When tetragonal ordered BeS$_{0.5}$Se$_{0.5}$ in I$\bar{4}$2d (uniaxially strained by +1.6% along [100]) is calculated with DFT (r2SCAN), the frequency of the lowest Γ-point optical mode (negative values denote imaginary frequencies) is 165.6 cm⁻¹, the average lattice thermal conductivity at room temperature is 53.26 W/mK, the basal-plane (⊥ c) lattice thermal conductivity at room temperature is 51.55 W/mK, the c-axis lattice thermal conductivity at room temperature is 56.67 W/mK and the isotopically pure lattice thermal conductivity κ$_{pure}$ at room temperature, averaged over x, y and z is 62.64 W/mK.
When rhombohedral ordered In$_{0.375}$Ga$_{0.625}$P$_{0.25}$As$_{0.75}$ in R3m is calculated with MACE-MPA-0+D3(BJ) (machine-learned potential), the frequency of the lowest Γ-point optical mode (negative values denote imaginary frequencies) is 24.45 cm⁻¹.
We ran rVV10 on BaScCuTe3 in P21/m (remark: doubtful: the gap is so narrow that the bands may be crossed or inverted) and found that its calculated direct gap E$_g$,dir is 0.096 eV.
When double perovskite TaLa$_2$NaO$_6$ (uniaxially strained by +1% along [100]) is calculated with rMS-RPBEl, the calculated band gap is 4.29 eV.
We ran GFN1-xTB (tight binding) on B3N2P in Imm2 (remark: doubtful) and found that its directionally averaged hole effective mass (harmonic mean) is 0.474 m0.
We ran BLYP on tetragonal lithium oxide (LiO) in P4$_2$/mnm and found that its calculated direct gap E$_g$,dir is 3.349 eV. As measured, LiO (P63/mmc) has an optical gap of 3.0 eV (powder, 295 K, UV/Vis diffuse reflectance).
We ran DFT (PBEsol) on tetragonal calcium chromium oxide (Ca$_2$CrO$_4$) in I4/mmm (remark: without LO-TO splitting) and found that its ω$_{max}$(Γ) is 671 cm⁻¹.
When trigonal barium lutetium oxide (BaLu$_2$O$_3$) in P$\bar{3}$m1 is calculated with LDA+U, the calculated band gap is 0.00 eV.
When HfTiMnPd in P4mm is calculated with DFT (PBEsol), the density of states within about 0.2 eV of the Fermi energy is 0.674 states/eV per atom and the average v$_F$ is 3.993 10⁵ m/s.
We ran rVV10 on trigonal ordered MoS$_{0.75}$Se$_{0.75}$Te$_{0.5}$ in P3m1 and found that its ΔE$_f$ is -0.40 eV atom⁻¹.
When tetragonal barium palladium germanide (BaPdGe$_3$) in I4mm (under an applied pressure of 1 GPa) is calculated with hybrid DFT (HSE06), the calculated band gap is 0.00 eV.
When cubic YbNi$_4$Zn intermetallic in F$\bar{4}$3m is calculated with DFT (PBEsol) (remark: doubtful), the V/N is 12.9 Å³/atom.
We ran HSE12s on Ti3Cu4Ge2 in P-62m and found that its V/N is 14.1 Å³/atom.
We ran r²SCAN-L on monoclinic calcium vanadium oxide (Ca$_2$V$_2$O$_7$) in C2/m (remark: doubtful) and found that its directionally averaged hole effective mass (harmonic mean) is 3.984 m0.
We ran PBE0-1/3 on In4NPAs2 in P-4m2 (remark: doubtful: the run may have ended in a false, metastable or unconverged electronic or spin state) and found that its calculated band gap is 0.65 eV.
We ran DFT (PBEsol) on cubic magnesium molybdenum sulfide (MgMo$_2$S$_4$) in Fd$\bar{3}$m and found that its Hill-averaged Poisson ratio is 0.457, its polycrystalline longitudinal sound velocity is 5.266 km s⁻¹, its v$_t$ (polycrystal) is 1.477 km s⁻¹ and its θ$_D$ from the mean sound velocity is 189.6 K.
We ran DFT (r2SCAN) on rhombohedral silver calcium arsenide (Ag$_4$CaAs$_2$) in R$\bar{3}$m and found that its density of states within about 0.2 eV of the Fermi energy is 0.090 states/eV per atom.
We ran AM05 on cubic CuCoZnGa intermetallic in F$\bar{4}$3m and found that its V/N is 12.0 Å³/atom.
We ran hybrid DFT (HSE06) on orthorhombic lanthanum yttrium scandium antimonide (LaYSc$_2$Sb$_2$) in Imma and found that its ΔE$_f$ is -1.02 eV atom⁻¹.
We ran PBEsol+D3(BJ)-ATM on LuNbO4 in F-43m and found that its Hill-averaged Poisson ratio is 0.432, its polycrystalline longitudinal sound velocity is 5.309 km s⁻¹, its v$_t$ (polycrystal) is 1.832 km s⁻¹ and its θ$_D$ from the mean sound velocity is 198.7 K.
When orthorhombic barium lanthanum silver sulfide (BaLaAgS$_3$) in Cmcm (uniaxially strained by -3% along [001]) is calculated with OFR2, the calculated band gap is 1.99 eV.
We ran vdW-DF2 on tetragonal Lu$_3$RhNi$_2$ intermetallic in P4/mmm and found that its frequency of the lowest Γ-point optical mode (negative values denote imaginary frequencies) is 48.61 cm⁻¹.
When hexagonal manganese germanide (Mn$_2$Ge) in P6$_3$/mmc ([0001], [11$\bar{2}$0] shear strain component = +4.5%) is calculated with r²SCAN+rVV10, the net magnetic moment μ is 2.12 μ_B/atom.
We ran PET-OMat-S (machine-learned potential) on tetragonal La$_2$Ni intermetallic in I4/mcm (remark: without LO-TO splitting) and found that its ω$_{max}$(Γ) is 101 cm⁻¹.
When tetragonal potassium chloride (KCl$_2$) in I4/mmm is calculated with hybrid DFT (HSE06), the calculated direct gap E$_g$,dir is 3.766 eV.
When monoclinic YBS$_3$ in C2/m (+0.75% biaxial strain parallel to (001)) is calculated with DFT (r2SCAN), the V/N is 18.3 Å³/atom.
When tetragonal Ta$_2$CuAl$_5$ intermetallic in P4/mmm is calculated with mBEEF, the density of states within about 0.2 eV of the Fermi energy is 0.514 states/eV per atom.
When tetragonal strontium aluminum oxide (Sr$_3$Al$_2$O$_6$) in I4/mmm (+1.6% biaxial strain parallel to (001)) is calculated with PET-OMAD-S+D3(BJ) (machine-learned potential), the average lattice thermal conductivity at room temperature is 7.562 W/mK, the basal-plane (⊥ c) lattice thermal conductivity at room temperature is 8.570 W/mK, the c-axis lattice thermal conductivity at room temperature is 5.547 W/mK and the isotopically pure lattice thermal conductivity κ$_{pure}$ at room temperature, averaged over x, y and z is 7.582 W/mK.
We ran hybrid DFT (HSE06) on monoclinic tungsten oxide (WO$_3$) in P2$_1$/c ([001], [010] shear strain component = +2.4%) (remark: without LO-TO splitting) and found that its ω$_{max}$(Γ) is 1110 cm⁻¹.
When rhombohedral barium strontium niobium oxide (Ba$_2$SrNb$_2$O$_8$) in R$\bar{3}$m (using the Ba$_2$SrV$_2$O$_8$ cell parameters) is calculated with DD-RSH-CAM, the calculated direct gap E$_g$,dir is 7.721 eV.
We ran hybrid DFT (HSE06) on SrCo2Al3 in P6/mmm and found that its incompressibility is 99 GPa.
We ran DFT (r2SCAN) on triclinic ordered ZnSn$_{0.5}$Si$_{0.5}$Sb$_{0.5}$P$_{1.5}$ in P1 and found that its cell parameter a is 5.671 angstrom, its cell length b is 5.692 angstrom, its lattice constant c is 6.868 angstrom, its density is 4.512 g/cm3 and its ⟨d$_{NN}$⟩ is 2.366 angstrom.